First-principles data

PBEsol predicts that BaPb2As2O8 (P1) (-2% biaxial strain in the (010) plane) has an atomic volume of 15.0 Å3/atom.
PBE predicts that O₆PbSnTi₂ (P4/mmm) (at 1.5 GPa) has an atomic volume of 12.3 Å3/atom.
PBEsol gives Al₃AsP₂ (P3m1) (+1.5% uniaxial strain along [1-100]) an atomic volume of 21.4 Å3/atom.
MACE-MPA-0 (machine-learned potential) predicts that ordered Ge₀.₇₅Sn₀.₂₅O₂ (Immm) has an atomic volume of 10.5 Å3/atom.
PET-OMat-S+D3(BJ) (machine-learned potential) gives PSSe (C2/m) an atomic volume of 21.2 Å3/atom.
LDA gives hieratite (potassium hexafluorosilicate) (+2% biaxial strain in the (001) plane) an atomic volume of 12.7 Å3/atom. Measurements on unstrained K2SiF6 (Fm-3m) find a volume of 14.99 Å³/atom (diffraction).
PBEsol gives HfMo₄N₆Zr (P312) (-1% biaxial strain in the (0001) plane) an atomic volume of 10.3 Å3/atom.
PET-OMAD-S (machine-learned potential) gives BaSrTi2O6 (P4/mmm) (+2.4% biaxial strain in the (100) plane) an atomic volume of 12.6 Å3/atom.
PBE+D3(BJ) predicts that ordered Sn₀.₂₅Si₀.₂₅Ge₀.₅ (P4̄m2) (-3% uniaxial strain along [100]) has an atomic volume of 24.5 Å3/atom.
r2SCAN gives WC-type NbN (P-6m2) an atomic volume of 10.9 Å3/atom. In experiments on NbN (P-6m2), the volume is 10.44 Å³/atom (diffraction).
PBEsol+D3(BJ) predicts that CdMg₂S₃SeZn (Cm) (-2.4% biaxial strain in the (001) plane) has an atomic volume of 22.0 Å3/atom.
PBEsol gives L12 MnZn₃ (Pm3̄m) (remark: not the ground state) an atomic volume of 13.0 Å3/atom. Experimentally, it has a volume of 14.38 Å³/atom (diffraction).